Simulation summary

HSE06@PBE run on hexagonal Zn2InAlO5 [P63/mmc, No. 194], (0001) plane strained biaxially by +2% finished: calculated smallest direct gap = 3.439 eV
MACE-MPA-0 (machine-learned potential) run on C14 HfAl2, (0001) plane strained biaxially by +2% finished: cell volume per atom = 17.8 Å3/atom
DFT-r2SCAN run on Mg2ScPO2 [I4/mmm], at 8 GPa finished: cell volume per atom = 12.8 Å3/atom
DFT-r2SCAN run on Zr2TiSiO8 [Cmmm], -3% uniaxial strain along [100] (remark: doubtful) finished: effective mass of electrons = 1.96 m₀
rev-vdW-DF2 run on rhombohedral PbTiS3 [R3m, No. 160], +3% uniaxial deformation along [11-20] finished: cell volume per atom = 22.3 Å3/atom
PET-OMat-S (machine-learned potential) run on β-nickel diarsenide, +1.2% uniaxial deformation along [010] finished: cell volume per atom = 16.7 Å3/atom; vs measured: unstrained NiAs2 (Pnnm): volume 16.29 Å³/atom (diffraction)
DFT-PBEsol run on Hg2SSe [P63mc] finished: E_form = -0.18 eV atom⁻¹
DFT-r2SCAN run on rhombohedral Li2TaNbO6 [R3, No. 146] (remark: doubtful) finished: effective mass of electrons = 1.31 m₀
PET-OMat-S (machine-learned potential) run on cubic LiMnF3 [Pm-3m, No. 221] finished: cell volume per atom = 14.6 Å3/atom
AM05 run on tetragonal CuZn7C2 [P4/mmm, No. 123], cell parameters taken from CuMn7C2 (remark: doubtful) finished: density of states at the Fermi level = 0.304 states/eV per atom
PBE+D3(BJ) run on trigonal SnPt2S6 [P-3m1, No. 164], (0001) plane strained biaxially by -1% finished: length of lattice vector a = 3.565 Å, c = 15.55 Å, density = 6.803 g/cm^3, mean nearest-neighbour (NN) spacing = 2.444 Å, shortest center-to-vertex distance in the Sn coordination polyhedron = 2.555 Å, maximum first-shell bond length around tin = 2.555 Å
DFT-PBE run on orthorhombic Pb2SnTiO6 [Pmm2, No. 25], +2.25% [100]/[001] shear strain finished: mean nearest-neighbour (NN) spacing = 2.039 Å, shortest center-to-vertex distance in the Ti coordination polyhedron = 1.736 Å, maximum first-shell bond length around titanium = 1.736 Å
DFT (LDA) run on tetragonal Hg4CBr4 [I4/mmm, No. 139], cell parameters taken from Cd4CBr4 (remark: doubtful) finished: D(E) averaged from about 0.2 eV below to about 0.2 eV above E_F = 0.183 states/eV per atom
DFT-r2SCAN run on cubic Rb3Bi [Fm-3m, No. 225], P = 2 GPa finished: cell volume per atom = 40.0 Å3/atom
DFT-PBEsol run on orthorhombic ordered Hf0.5Zr0.5N [Amm2, No. 38] finished: length of lattice vector a = 5.413 Å, lattice constant b = 3.142 Å, c = 5.441 Å, density = 10.69 g/cm^3, mean nearest-neighbour (NN) spacing = 2.256 Å
PET-OMat-S (machine-learned potential) run on orthorhombic In3Ga2Sb4As [Imm2, No. 44] finished: lowest Γ-point phonon frequency excluding acoustic modes (imaginary reported as negative) = 33.39 1/cm
DFT-PBE run on tetragonal ordered W0.5Mo0.5O3 [P4/mmm, No. 123], P = 10 GPa finished: cell volume per atom = 13.5 Å3/atom
DFT-r2SCAN run on trigonal TaWAl10 [P312, No. 149], -1.2% uniaxial deformation along [11-20] finished: cell volume per atom = 15.4 Å3/atom
PET-OMat-S (machine-learned potential) run on 4H-silicon carbide [P63mc, No. 186], -1.6% uniaxial deformation along [0001] finished: cell volume per atom = 10.4 Å3/atom; vs measured: unstrained SiC (51-layer polytype, R3m): volume 10.34 Å³/atom (diffraction)
DFT-HSE06 run on tetragonal Sn4ZnS5 [I4/mmm, No. 139], P = 4.5 GPa (remark: doubtful: the gap is so narrow that the bands may be crossed or inverted) finished: calculated smallest direct gap = 1.050 eV
DFT-PBE run on tetragonal Sc3InAl2N6 [P4mm, No. 99], (001) plane strained biaxially by +1.6% finished: cell volume per atom = 11.1 Å3/atom
r2SCAN+D4 run on w-aluminum nitride, cell parameters taken from GaN finished: static k value = 9.0; vs measured: unstrained AlN (P63mc): static permittivity 8.8 (at 10 GHz)
DFT-PBE run on orthorhombic ErV6Sn6 [Cmcm, No. 63] finished: length of lattice vector a = 9.272 Å, lattice constant b = 19.02 Å, c = 5.497 Å
DFT-PBEsol run on orthorhombic W3GeSi5 [Fmm2, No. 42] (remark: doubtful) finished: D(E) averaged from about 0.2 eV below to about 0.2 eV above E_F = 0.094 states/eV per atom
DFT-PBE run on InAlAsP [Pmm2], -2% uniaxial strain along [100] finished: maximum first-shell bond length around arsenic = 2.624 Å, mean ε_trans = 0.510 %
DFT-PBEsol run on tetragonal Pb3Si [P-4m2, No. 115] finished: D(E) averaged from about 0.2 eV below to about 0.2 eV above E_F = 0.270 states/eV per atom, avg. Fermi velocity v_F = 6.250 10⁵ m/s
DFT-PBEsol run on α-silicon nitride, (11-20) plane strained biaxially by -0.5% finished: cell volume per atom = 10.5 Å3/atom; vs measured: unstrained Si3N4 (P31c): volume 10.49 Å³/atom (diffraction)
GFN1-xTB (tight binding) run on rhombohedral B2NP [R3m, No. 160], -2.4% biaxial strain in (0001), no Poisson relaxation finished: lowest Γ-point phonon frequency excluding acoustic modes (imaginary reported as negative) = 278.2 1/cm
DFT-PBE run on tetragonal ordered Sn0.5Ge0.5 [I-4m2, No. 119], +3.6% uniaxial deformation along [110] finished: D(E) averaged from about 0.2 eV below to about 0.2 eV above E_F = 0.478 states/eV per atom, avg. Fermi velocity v_F = 12.01 10⁵ m/s, uniaxial stress (tension positive) = 2.883 GPa
DFT (LDA) run on Re2Al [I4/mmm], on the lattice of Au2Al finished: D(E) averaged from about 0.2 eV below to about 0.2 eV above E_F = 0.609 states/eV per atom, avg. Fermi velocity v_F = 4.767 10⁵ m/s
PW91 run on hafnium indium carbide MAX phase finished: D(E) averaged from about 0.2 eV below to about 0.2 eV above E_F = 0.252 states/eV per atom
MACE-MPA-0 (machine-learned potential) run on monoclinic WTa5N6 [C2/m, No. 12] finished: modulus of rigidity (Hill average) = 158.0 GPa, Young's modulus E in the Hill approximation = 418.9 GPa, Hill-averaged Poisson ratio = 0.326, polycrystalline longitudinal sound velocity = 6.353 km s⁻¹, transverse wave speed c_T in a polycrystalline solid = 3.232 km s⁻¹, θ_D from the mean sound velocity = 488.9 K